Calculated properties

compound, symmetry, system, method, remark, result, experimental value
hafnium silicate, P-421m, at 2.5 GPa, PBEsol, -, hole eff. mass (directional harmonic avg.) 2.159 m0, -
cadmium metastannate, C2/m, -, PBEsol, -, formation energy -1.42 eV/atom, -
simple cubic antimony, -, -, LDA, -, atomic volume 29.0 Å3/atom, volume 31.55 Å³/atom (diffraction)
BaSnO2, P4mm, -, rev-vdW-DF2, -, density 6.472 g/cm^3; mean distance to the closest neighbouring atom 2.354 Å; cell parameter a 4.318 Å; c 3.964 Å; mean bond length between the Ba site and its 4 nearest neighbours 2.690 Å, -
InGaSiO4, C2/m, -, r²SCAN, -, calculated VBM–CBM gap 0.00 eV, -
PdAuPb4, I422, +1.2% biaxial strain in the (001) plane, EAM (force field), doubtful: it relaxed to a cell whose proportions differ from the given one's by over 8%, atomic volume 26.0 Å3/atom, -
WGeSi, I4mm, -, r²SCAN, -, N(E) within ~0.2 eV of E_F 0.123 states/eV per atom, -
Ca3Ga2O5Cl2, I4/mmm, -2% uniaxial strain along [110], PBE+D3(BJ), -, atomic volume 14.0 Å3/atom, -
HfMoO5, Pm, +0.75% biaxial strain in the (001) plane, PW91, doubtful, average electron effective mass 0.86 m0, -
germanium dioxide, I-4m2, -, PBE, doubtful, mean distance to the closest neighbouring atom 1.757 Å; mean bond length between the Ge site and its 4 nearest neighbours 1.759 Å, -
WMoS4, P-3m1, -, PBE+D3(BJ), -, formation energy -0.98 eV/atom, -
Ti2NbN3, Pmmm, -, PBEsol, -, atomic volume 9.7 Å3/atom, -
Fe3GaC, Pm-3m, spins alternating (111) planes, PBE, -, largest local spin magnetic moment μ_spin 1.730 μB, -
Sb4S3SeTe2, -, "sheet, +1.2% uniaxial strain in its plane, at right angles to a shortest lattice vector", HSE06@PBE, doubtful, electron affinity 4.32 eV, -
lanthanum lutetium oxide, P3m1, -, PBE, -, cell parameter a 3.764 Å; c 5.996 Å; density 8.168 g/cm^3; maximum first-shell bond length around lutetium 2.200 Å, -
tetragonal BaNi2As2, -, +1.5% biaxial strain in the (001) plane, LDA, -, N(E_F) 0.719 states/eV per atom; strain energy per atom 2.966 meV atom⁻¹; mean in-plane stress σ_∥ (positive = tensile) 1.567 GPa, -